Computed values

* rhombohedral MoNb₂S₆ in #148: r2SCAN+rVV10 formation energy -1.10 eV per atom
* monoclinic Ba₄RhAsBr₂ in #10: sX-LDA computed energy band gap 0.82 eV
* orthorhombic Ba₈Sb₃P in #38: r2SCAN density 4.965 g cm⁻³, average distance from each atom to its closest neighbor 3.458 angstrom, unit-cell edge length a 7.319 angstrom, unit cell dimension b 7.311 angstrom, cell parameter along the c axis 18.69 angstrom, average distance between Sb and its 9 nearest neighbours 3.676 angstrom
* MAX-phase Nb₂GeC: rVV10 formation energy -0.51 eV per atom
* hexagonal PtAg in #187: MS2 mean atomic volume 15.6 Å³/atom
* GeSiO4 in Cmmm: r2SCAN+D3(BJ) mean atomic volume 8.5 Å³/atom
* orthorhombic AlB₂N₃ in #44: DD-RSH-CAM computed E_g^dir 5.657 eV
* orthorhombic In₄AlP₃Sb₂ in #44, pressurized to 8 GPa: r2SCAN min. optical phonon freq. at Γ (imag. as negative) 14.34 cm^-1
* hexagonal TiRuAl₂ in #187: PET-OMAD-S (machine-learned potential) mean atomic volume 14.9 Å³/atom
* cubic PtAl in #221, fixed PtCu cell: HSE06 computed energy band gap 0.00 eV [experiment: unstrained PtAl (P213): band gap 0 eV (a metal, no gap)]
* NbTi3Sb2P2 in P3m1, +3% uniaxial strain along [0001], other dimensions held: r2SCAN min. optical phonon freq. at Γ (imag. as negative) 90.83 cm^-1
* tetragonal CsNbO₃ in #99: LDA computed E_g^dir 2.483 eV
* tetragonal Ca₃PbS₄ in #123, pressurized to 4 GPa: MS1 mean atomic volume 23.1 Å³/atom
* orthorhombic KRbCl₂F₂ in #63: r2SCAN+D4 formation energy -2.04 eV per atom
* monoclinic MgCd₃TeS₂Se in #6: r2SCAN formation energy -0.90 eV per atom
* orthorhombic NbMo₂Si₆ in #21: PBEsol (remark: without LO-TO splitting) maximum zone-center phonon frequency (no LO-TO splitting) 424 cm^-1